Cs2AgPdCl5 in P4/mmm by HSE => computed minimum direct band gap 2.35 eV
HgBrCl in Cmc2_1 by HSE => computed minimum direct band gap 3.54 eV
Re3Se4Br in P-1 by HSE => computed minimum direct band gap 1.81 eV
Cs2PbO3 in Cmcm by HSE => computed minimum direct band gap 2.98 eV
Na2CaMgF6 in R3 by r2SCAN0 => computed minimum direct band gap 10.33 eV, ρ_calc 2.89 g/cm3
LiLaTiO4 in Ama2 by HSE => computed minimum direct band gap 6.03 eV
RbBiF6 (rubidium hexafluorobismuthate) in P6_3/mmc by HSE => computed minimum direct band gap 5.63 eV
MnFe2TcO6 in R3 by r2SCAN+U => computed minimum direct band gap 1.59 eV
NiMnF4 in P2_1/c by r2SCAN+U => computed minimum direct band gap 3.96 eV
NaAuTe4 in P2/c by HSE => computed minimum direct band gap 1.19 eV
KPdRhF6 in Pmmm by HSE => computed minimum direct band gap 2.24 eV, ρ_calc 4.22 g/cm3
Li2Ge2O5 in Ccc2 by HSE => computed minimum direct band gap 5.50 eV
PtBe5 in P6_3mc by r²SCAN => computed minimum direct band gap 0.80 eV
Ni(OH)3 (nickel(III) hydroxide) in R3 by r2SCAN+U+rVV10 => computed minimum direct band gap 1.11 eV
CoCl2 (cobalt chloride) in I4_1/amd by HSE => computed minimum direct band gap 3.94 eV; vs expt.: CoCl2 (R-3m): optical gap 3.35 eV (single crystal, charge-transfer absorption edge)
Th2HfTe6 in P-31m by HSE => computed minimum direct band gap 1.64 eV
chalcopyrite CuInSe2 in I-42d by HSE06+D3 => computed minimum direct band gap 0.93 eV, ρ_calc 5.88 g/cm3, E_hull (compound itself excluded from the hull) -55 meV atom⁻¹; vs expt.: band gap 1.05 eV (chalcopyrite, p-type), density 5.77 g/cm³ (chalcopyrite)
Na3Pu2F12 in P1 by r²SCAN => computed minimum direct band gap 0.31 eV
Cs2CdTe2 in Ibam by GGA-PBE => computed minimum direct band gap 1.92 eV
Mg2TaN3 in C2/m by r²SCAN => computed minimum direct band gap 1.91 eV
Cu2HgSiS4 in Pmn2_1 by HSE => computed minimum direct band gap 1.68 eV, computed band gap with SOC 1.68 eV
VI2 (vanadium diiodide) in R-3m by HSE => computed minimum direct band gap 3.66 eV
Si4BiAs5 in P-3m1 by HSE => computed minimum direct band gap 1.38 eV
CsBiMn4Cl6 in F-43m by r2SCAN+U+rVV10 => computed minimum direct band gap 2.42 eV